Computed values

thorium nitride fluoride (ThNF) (space group R-3m) / HSE06 / theoretical bandgap 3.27 eV [experiment: band gap 3.0 eV (approximate experimental value)]
Sc4Ru3In (space group P4/mmm), neutral vacant In site (VIn), 32-atom simulation cell / r2SCAN+rVV10 / mean density of states in a window of roughly ±0.4 eV centred on EF 0.541 states/eV per atom
Ga3AlN4 (space group R3m), (11-20) surface, 4.7 Å film / HSE06 / theoretical bandgap 2.48 eV [experiment: Al0.25Ga0.75N (alloy): optical gap 4.2 eV (film, nanostructure, 10 K, approximate absorption edge, waveguide layer in GaN quantum dot heterostructure, photoluminescence excitation)]
AuI (space group Cmme), Te substituting for I, 1 in 16 / HSE06+D3(BJ) / theoretical widest gap in the density of states around EF 1.123 eV / total spin moment per cell 1 Bohr magnetons / maximum local spin moment 0.586 Bohr magnetons
GeSiCSn (010) (space group Pmm2), t_film = 5.6 Å / HSE12s / work function Φ 4.68 eV
ScGe2Sb3Te8 (space group Cm), nanosheet, 1-layer slab / HSE12 / theoretical direct band gap 0.354 eV
InGa4AsSb4 (space group R3m) / PBEsol / C33 104.8 GPa / C44 25.75 GPa / polycrystalline Poisson's ratio ν (Hill average) 0.268 / Vickers hardness (empirical model) 4.254 GPa / longitudinal wave velocity of the polycrystalline aggregate 3.998 km/s / transverse wave speed cT in a polycrystalline solid 2.251 km/s
Cs2Rb2K4Pd3PtTe8 (space group P1) / r²SCAN / volume 35.3 A^3/atom
FeCo4Pt (space group P6/mmm) / MACE-MPA-0 (machine-learned potential) / bulk modulus B 209 GPa
NbMo3S6Se2 (space group Pm), Sb substituting for Se (next to 1 Mo and 2 Nb), 1 in 4 / HSE06+D3(BJ) / substitutional energy 1.72 eV
Ta4Nb3C7 (space group R-3m), substitutional Ti impurity at the Ta site (TiTa) (site 1 of 2), dopant: Ti, 8.33% / r²SCAN / mean density of states in a window of roughly ±0.4 eV centred on EF 0.319 states/eV per atom
Cd3HgS2Se2 (space group R3m), (11-20) surface, 4.2 Å film / PET-MAD-S 1.6+D3(BJ) (machine-learned potential) / E_surf 0.40 J m-2